[r2SCAN] hexagonal Co3Si (P6_3/mmc, #194): G = 78 GPa, modulus of elasticity in tension = 209 GPa
[derived from DFT (r2SCAN)] Ag2B2Te3S (C2): r2SCAN mean-field band gap underlying one-shot GW = 1.22 eV
[HSE06] cubic SnSr2 (Fm-3m, #225): computed minimum direct energy gap = 0.91 eV, mass per unit volume = 3.79 g/cm^3, E_compound − E_competing phases = 19 meV per atom [observed: SnSr2 (NiSiTi type, Pnma): density = 4.29 g/cm³ (X-ray diffraction)]
[r2SCAN] K2NiH5 (P4/mmm): largest local moment = 0.22 Bohr magnetons, magnetic polarization J = 0.00 T, energy of the lowest non-ferromagnetic order relative to the ferromagnetic state = -11 meV per magnetic atom
[r2SCAN] orthorhombic Fe11MoSm (Imm2, #44): mass per unit volume = 8.12 g/cm^3, E_compound − E_competing phases = 69 meV per atom, total density of states (TDOS) at E_F = 0.70 per eV per atom
[the RPA on formation and cohesion (on r2SCAN's orbitals)] tetragonal Zr2HfN4 (I-42d, #122): cohesive energy in the random-phase approximation = 6.98 eV per atom
[r2SCAN+U+rVV10] trigonal SnTi2O6 (P-31m, #162): G = 121 GPa, modulus of elasticity in tension = 308 GPa
[r2SCAN+rVV10] monoclinic Bi5InHg2 (Cm, #8), (31-1) face (remark: perhaps lowered by a distortion): surface energy γ = 0.44 J m-2
[r2SCAN] hexagonal OsV2C (P6_3/mmc, #194): net magnetic moment μ = 0.00 μB per atom
[r2SCAN] LaRuSi (P4/nmm): cell volume per atom = 21.6 Å3/atom [observed: volume = 20.92 Å³/atom (diffraction)]
[r2SCAN] trigonal Cu2LaKAs2 (P-3m1, #164): E_form = -0.82 eV per atom
[r2SCAN] tetragonal ThBC (P4_122, #91): mass per unit volume = 9.29 g/cm^3, E_compound − E_competing phases = -24 meV per atom, atomization energy per atom = 7.16 eV per atom, total density of states (TDOS) at E_F = 0.33 per eV per atom [observed: density = 9.47 g/cm³ (from unit cell)]